Computed values

DFT-PBE predicts that aluminum (Fm-3m, #225) has a volume of 16.5 Å³ per atom. In experiments on it, the volume is 16.60 Å³/atom (diffraction).

PBE+D3(BJ) gives MoSe2Te2Ti (P-6m2, #187) a volume of 22.3 Å³ per atom.

DFT-PBE predicts that the Rh-Cu compound RhCu (Pm-3m, #221) (under 12 GPa) has a volume of 12.4 Å³ per atom.

DFT-PBEsol gives the scandium indium nitride Sc6InN7 (R-3m, #166) a volume of 11.3 Å³ per atom.

DFT-PBE gives CN2NbZr2 (P-3m1, #164) a volume of 12.0 Å³ per atom.

DFT-PBEsol predicts that GeMoSi3Ti (C2, #5) (under biaxial strain of -1.5% in the (001) plane) has a volume of 13.6 Å³ per atom.

DFT (LDA) gives the Y-Pb compound YPb3 (Pm-3m, #221) a volume of 27.0 Å³ per atom. Measurements on it find a volume of 27.89 Å³/atom (diffraction).

PET-OMat-S (machine-learned potential) gives the Ag-Ga compound Ag3Ga5 (Amm2, #38) a volume of 18.1 Å³ per atom.

DFT-PBE predicts that beta-quartz silica (under biaxial strain of +4.5% in the (0001) plane) has a volume of 14.5 Å³ per atom. As measured, unstrained SiO2 (P6222) has a volume of 13.23 Å³/atom (diffraction).

PBE+U predicts that Mn2Na2O7Sb2 (P-3m1, #164) has a volume of 18.7 Å³ per atom.

EAM (force field) gives the Fe-Co-Pt-Ni compound FeCoPtNi (Pmmm, #47) (uniaxial strain ε = -0.5% along [010]) a volume of 11.7 Å³ per atom.

DFT-PBEsol predicts that the niobium molybdenum nitride NbMoN2 (P-3m1, #164) has a volume of 10.1 Å³ per atom.

DFT-PBE gives the titanium iridium oxide TiIr3O8 (C2/m, #12) (uniaxial strain ε = +2.4% along [010]) a volume of 11.0 Å³ per atom.

DFT-PBEsol predicts that GeSi3 (Cm, #8) (uniaxial strain ε = +1% along [100]) has a volume of 20.9 Å³ per atom.

PBE+D3(BJ) predicts that In4Ga4SSe7 (P3m1) has a volume of 26.6 Å³ per atom.

DFT-PBE predicts that InAlPSb (P3m1) has a volume of 27.9 Å³ per atom.